{"formula": "MoVMn2O8", "sg": "C2/m, No. 12", "xc": "PBE+U", "total magnetic moment per atom [μB/atom]": 0.75}
{"formula": "ScHo3N4", "sg": "Pm-3m, No. 221", "xc": "PBEsol", "remark": "not the ground state", "total magnetic moment per atom [μB/atom]": 1.50}
{"formula": "Ni6PtFe", "sg": "P4/mmm, No. 123", "xc": "WC", "total magnetic moment per atom [μB/atom]": 0.87}
{"formula": "Ni7Co2Fe3", "sg": "Pmmm, No. 47", "case": "under biaxial strain of -1% in the (001) plane", "xc": "PBE", "total magnetic moment per atom [μB/atom]": 1.30}
{"formula": "L12 MnPt3", "sg": "Pm-3m", "xc": "r2SCAN+rVV10", "total magnetic moment per atom [μB/atom]": 1.16, "expt.": "saturation moment per atom 1.01 μB (Cu3Au type, 0 K, ordered state)"}
{"formula": "MnWO4", "sg": "Cmmm, No. 65", "xc": "PW91", "total magnetic moment per atom [μB/atom]": 0.70}
{"formula": "GaCrBr6", "case": "sheet", "xc": "PBE", "total magnetic moment per atom [μB/atom]": 0.38}
{"formula": "Na5MnO5", "sg": "C2/c", "case": "spins alternating (001) planes", "xc": "PBEsol", "total magnetic moment per atom [μB/atom]": 0.00}
{"formula": "BiFeSrBaO6", "sg": "F-43m, No. 216", "case": "under biaxial strain of +3.6% in the (001) plane", "xc": "PBEsol", "remark": "not the ground state", "total magnetic moment per atom [μB/atom]": 0.30}
{"formula": "Ni", "xc": "PBEsol", "total magnetic moment per atom [μB/atom]": 0.58, "expt.": "saturation moment per atom 0.616 μB"}
{"formula": "VTa6SiC4", "sg": "P-6m2, No. 187", "xc": "r2SCAN", "total magnetic moment per atom [μB/atom]": 0.19}
{"formula": "NiFe", "sg": "Pm-3m, No. 221", "xc": "PBE", "total magnetic moment per atom [μB/atom]": 1.74, "expt.": "NiFe (alloy, Fm-3m): saturation moment per atom 1.64 μB (magnetic induction)"}
{"formula": "Ni4TaTi", "sg": "F-43m, No. 216", "xc": "PBE", "total magnetic moment per atom [μB/atom]": 0.11}
{"formula": "Ni4Fe3Mn", "sg": "P2/m, No. 10", "xc": "LAK", "total magnetic moment per atom [μB/atom]": 1.83}
{"formula": "SrFeNO2", "sg": "P4/mmm", "case": "-1% biaxial strain in the (001) plane", "xc": "PBEsol", "total magnetic moment per atom [μB/atom]": 0.46}
{"formula": "B2 FeV", "xc": "r2SCAN", "remark": "doubtful", "total magnetic moment per atom [μB/atom]": 0.35, "expt.": "net moment 0.41 μB/atom (roughly)"}
{"formula": "VWS2Se2", "sg": "P3m1, No. 156", "case": "under biaxial strain of +1% in the (0001) plane", "xc": "LDA", "total magnetic moment per atom [μB/atom]": 0.08}
{"formula": "Pd3Gd", "sg": "Pm-3m, No. 221", "xc": "PBE", "total magnetic moment per atom [μB/atom]": 1.82, "expt.": "saturation moment per atom 1.75 μB (cubic AuCu3 type, 1.8 K, isothermal magnetisation)"}
{"formula": "NiS", "sg": "Cmc2_1, No. 36", "case": "with the lattice vectors of MnS", "xc": "LDA", "total magnetic moment per atom [μB/atom]": 0.00}
{"formula": "CrFeSiGe", "sg": "P2_1, No. 4", "case": "under biaxial strain of +1% in the (100) plane", "xc": "r2SCAN", "total magnetic moment per atom [μB/atom]": 0.90}
{"formula": "Mn2BaAs2", "sg": "I4/mmm, No. 139", "case": "ferromagnetic", "xc": "PBEsol", "total magnetic moment per atom [μB/atom]": 0.70}
{"formula": "GaMn3", "sg": "Pm, No. 6", "case": "under biaxial strain of -0.75% in the (001) plane", "xc": "PBEsol", "total magnetic moment per atom [μB/atom]": 0.00, "expt.": "unstrained GaMn3 (D022, I4/mmm): saturation moment per atom 0.26 μB"}
{"formula": "CrBr3", "case": "sheet, +1.5% biaxial strain in its plane", "xc": "WC", "total magnetic moment per atom [μB/atom]": 0.75}
{"formula": "BaSrIrO4", "sg": "I4mm", "xc": "LDA", "remark": "doubtful", "total magnetic moment per atom [μB/atom]": 0.00}